First-principles data

vdW-DF-cx gives hexagonal Zn₆Sr₈SF₂₇ (P6̄, #174) a largest on-site spin moment of 0.761 μB.
vdW-DF-C09 predicts that monoclinic MnCO₃ (P2/c, #13) (remark: not the ground state) has a largest on-site spin moment of 4.600 μB. When MnCO3 (calcite, R-3c) is measured, the ordered moment is 5 μB (for Mn).
HSE06 hybrid DFT gives the (010) face of orthorhombic SnMnSb₂O₈ (Cmmm, #65) (film 3.4 angstroms in thickness) (remark: not the ground state) a largest on-site spin moment of 3.404 μB.
DFT (PBEsol) gives monoclinic Sr₂UCu₂S₅ (strontium uranium copper sulfide) (C2/m, #12) a largest on-site spin moment of 1.948 μB.
LMBJ gives cubic K₂LiCrF₆ (potassium lithium chromium fluoride) (Fm3̄m, #225) a largest on-site spin moment of 2.718 μB.
r2SCAN meta-GGA predicts that orthorhombic BaCu₃O₄ (barium copper oxide) (Cmmm, #65) has a largest on-site spin moment of 0.567 μB.
HSE06 hybrid DFT gives the (001) face of cubic V₄AlSe₈ (vanadium aluminum selenide) (F4̄3m, #216) (film 5.0 angstroms in thickness) (remark: doubtful: the cells may be in different spin or electronic states, so their differences needn't come from the stated change) a largest on-site spin moment of 1.911 μB.
DFT-LDA predicts that cubic intermetallic CeNiBi (F4̄3m, #216) has a largest on-site spin moment of 0.652 μB.
WC gives Ca2CrSbO6 (P21/c) a largest on-site spin moment of 2.643 μB. When it is measured, the ordered moment is 2.6 μB (for Cr, low-temperature neutron powder diffraction).
HISS gives tetragonal CuZnCr₄S₈ (copper zinc chromium sulfide) (I4̄m2, #119) a largest on-site spin moment of 3.005 μB.
r²SCAN+rVV10 gives a neutral chlorine-site vacancy (V_Cl) (site 4 of 6) in triclinic MoNCl₃ (P1̄, #2) (40 atoms/cell) (remark: doubtful: the result may have an error that comes from the set-up or the analysis) a largest on-site spin moment of 0.318 μB.
r²SCAN+D3(BJ) gives a vanadium dopant on a niobium site in hexagonal Ta₂NbMoSe₈ (tantalum niobium molybdenum selenide) (P6̄m2, #187) (on 1 of 4 sublattice sites) a largest on-site spin moment of 1.541 μB.
HSE06 hybrid DFT gives a neutral O vacancy (next to 1 Al) in Sr4MoAlO8 (Cmmm) (28-atom cell) (remark: doubtful: differences from other cells or methods may come from unequal k-meshes, smearings or other settings) a largest on-site spin moment of 1.177 μB.
DFT (PBEsol) predicts that the (100) surface of RbCrCl3 (C2/c) (12.0 Å film) (remark: not the ground state) has a largest on-site spin moment of 3.463 μB.
r²SCAN+D3(BJ)-ATM predicts that the (010) face of double perovskite OsScCa₂O₆ (film 11.2 angstroms in thickness) (remark: not the ground state) has a largest on-site spin moment of 1.561 μB.
DFT (PBEsol) predicts that a thin film exposing the (110) face of SrTiF₆ (strontium titanium fluoride) (about 9 Å thick, orientation given in the ordered crystal's axes, with hydrogen in place of the outermost fluorine) has a largest on-site spin moment of 0.095 μB.
r²SCAN+D3(BJ) gives C substituting for N in SbN2F5 (Immm) (1 in 8) (remark: doubtful: two programs disagree under rVV10) a largest on-site spin moment of 0.291 μB.
r2SCAN meta-GGA predicts that the (100) face of tetragonal Cs₂VF₄ (cesium vanadium fluoride) (I4/mmm, #139) (film 10.6 angstroms in thickness) (remark: not the ground state) has a largest on-site spin moment of 2.425 μB.
BEEF-vdW predicts that the (101̄0) face of rhombohedral MnTl₂GeCl₆ (R3̄, #148) (film 8.3 angstroms in thickness) (remark: not the ground state) has a largest on-site spin moment of 4.363 μB.
r2SCAN meta-GGA predicts that a molybdenum dopant on a silicon site (Mo_Si) (site 5 of 5) in 15R-SiC (R3m, #160) (2.86% Mo doping) (remark: doubtful) has a largest on-site spin moment of 1.111 μB.
HISS predicts that the (100) face of tetragonal EuC₂ (europium carbide) (I4/mmm, #139) (film 3.8 angstroms in thickness) has a largest on-site spin moment of 6.845 μB.
HSE06 hybrid DFT predicts that monoclinic MnZrS₃ (manganese zirconium sulfide) (P2₁/m, #11) has a largest on-site spin moment of 4.403 μB.
r²SCAN+rVV10 gives a neutral cobalt-site vacancy (V_Co) in beta-HCoO₂ (64 atoms/cell) (remark: doubtful: the cell's symmetry or starting geometry may have kept it from a lower structure) a largest on-site spin moment of 0.272 μB.
HSE06 hybrid DFT gives monoclinic YHo₂Cs₃Se₆ (yttrium holmium cesium selenide) (C2/m, #12) (remark: not the ground state) a largest on-site spin moment of 3.943 μB.
HSE06 hybrid DFT predicts that the (110) face of tetragonal intermetallic Sc₅RhIn₄ (P4/mmm, #123) (film 8.9 angstroms in thickness) has a largest on-site spin moment of 0.180 μB.
PBEsol+SOC gives monoclinic MgFeF₄ (magnesium iron fluoride) (C2/c, #15) a largest on-site spin moment of 3.653 μB and a largest magnitude of the atomic orbital moment μ_L of 0.109 μB.
HISS predicts that the (311) face of L12 Pt₃Cr (Pm3̄m, #221) (film 3.5 angstroms in thickness) (remark: doubtful: the result may have an error that comes from the set-up or the analysis) has a largest on-site spin moment of 3.734 μB.
HSE06 hybrid DFT predicts that the (100) surface of Ba2TbNbO6 (I4/m) (8.9 Å film) has a largest on-site spin moment of 5.890 μB.
HSE06 hybrid DFT predicts that orthorhombic ZnNiGaO₄ (zinc nickel gallium oxide) (Imma, #74) has a largest on-site spin moment of 0.881 μB.
HSE06 hybrid DFT predicts that the (001) surface of TiVO4 (C2/m) (12.3 Å film) has a largest on-site spin moment of 0.777 μB.
LDA+U+SOC predicts that tetragonal UOSe (P4/nmm, #129) has a largest on-site spin moment of 1.485 μB and a largest magnitude of the atomic orbital moment μ_L of 3.523 μB. Experimentally, it has an ordered moment of 2.21 μB (for U, at 4.2 K).
HSE06 hybrid DFT predicts that the (100) surface of TbAgTe2 (P-421m) (3.5 Å film) (remark: not the ground state) has a largest on-site spin moment of 5.889 μB.